Calculated properties

Crystal & Space group & System & Functional & Remark & Result & experiment \\
\hline
Ge2 La1 Ni2 & I4/mmm, No. 139 & neutral La-site vacancy (V_La), 25-atom cell & r2SCAN & doubtful: the average over energy may be far from the value at the Fermi level itself, and can even change the other way & DOS near EF (about ±0.4 eV) 0.714 states/eV per atom & - \\
MgZn2O3 & P63mc & neutral Zn vacancy (site 1 of 2), 48-atom cell & r2SCAN & - & average nearest-neighbor outward relaxation at the defect site 0.187 Å; maximum atomic displacement in the host lattice 0.208 Å & - \\
In2 O3 & Pbcn, No. 60 & neutral interstitial Li atom (Li_i), 40-atom cell & r2SCAN & - & theoretical maximum bandgap in the neighbourhood of the Fermi energy 1.511 eV; theoretical HOMO-LUMO energy gap ΔEHL 0.000 eV & undoped In2 O3 (bixbyite, Ia-3): optical gap 3.71 eV \\
body-centered cubic W & - & - & r2SCAN & - & mean atomic volume 15.7 Å³/atom & volume 15.85 Å³/atom (diffraction) \\